Calculated properties

Formula & Space group & System & Theory & Remark & Result & measured \\
\hline
K2AuGaCl6 & Fm-3m, #225 & - & DFT (PBE) & - & atomic volume 26.6 A^3/atom & - \\
InSbNP & P3m1 & - & PBE+D3(BJ) & doubtful: the gap is so narrow that the bands may be inverted & electron effective mass 0.07 m_0 & - \\
L10 PtZn & P4/mmm, #123 & biaxial ε_∥ = +1%, (001) plane & PET-OMat-S (machine-learned potential) & - & strain energy per atom 1.534 meV/atom; average in-plane stress (σ_xx + σ_yy)/2 (tensile > 0) 1.657 GPa & - \\
β-tin Ge & - & - & GFN1-xTB (tight binding) & without LO-TO splitting & highest optical phonon frequency at Γ 75 1/cm & Ge (diamond, Fd-3m): highest zone-centre phonon 300.7 cm⁻¹ (single crystal, 298 K, Raman scattering) \\
PdCd3 & Pm-3m & -3% uniaxial strain along [001] & PET-OMAD-S (machine-learned potential) & - & lowest q = 0 optical phonon frequency ν_opt (minus sign if imaginary) 91.69 1/cm & - \\
VCoSi & F-43m, #216 & uniaxial [001] strain of +1% & GW (G0W0@PBE) & - & calculated lowest direct bandgap 1.719 eV & - \\
Pb2ZnS3 & P3m1, #156 & - & GW (G0W0@PBE) & - & calculated band gap 1.36 eV & - \\
rock-salt InTe & - & - & DFT (r2SCAN) & - & atomic volume 30.2 A^3/atom & volume 29.22 Å³/atom (diffraction) \\
GaAlP2 & P-4m2, #115 & biaxial ε_∥ = +2.4%, (110) plane & PW91 & - & strain energy per atom 9.354 meV/atom; average in-plane stress (σ_xx + σ_yy)/2 (tensile > 0) 2.921 GPa & - \\
PbZrO3 & Cmcm, #63 & uniaxial [100] strain of +0.8% & DFT (r2SCAN) & - & strain energy per atom 0.585 meV/atom; uniaxial normal stress (compression negative) 1.869 GPa & - \\
AgCuAs2S2 & Pmn21 & -1.5% uniaxial strain along [100] & DFT (PBEsol) & - & atomic volume 20.6 A^3/atom & - \\
TiSSe & - & ultrathin sheet, in the unit cell of ZrSSe & hybrid DFT (HSE06) & - & calculated band gap 1.02 eV & - \\
Zn3S2Se & P3m1, #156 & - & DFT (PBE) & - & atomic volume 21.3 A^3/atom & - \\
Ta3TiVC5 & I4mm & +1.5% uniaxial strain along [001] & MACE-MPA-0 (machine-learned potential) & - & strain energy per atom 4.489 meV/atom; uniaxial normal stress (compression negative) 8.819 GPa & - \\
matlockite-type BaFI & P4/nmm, #129 & - & DFT (PBEsol) & - & low-frequency dielectric constant 9.8 & static permittivity 8.8 \\
Ga5AlN6 & R3, #146 & uniaxial [0001] strain of +0.5% & DFT (r2SCAN) & - & atomic volume 11.3 A^3/atom & - \\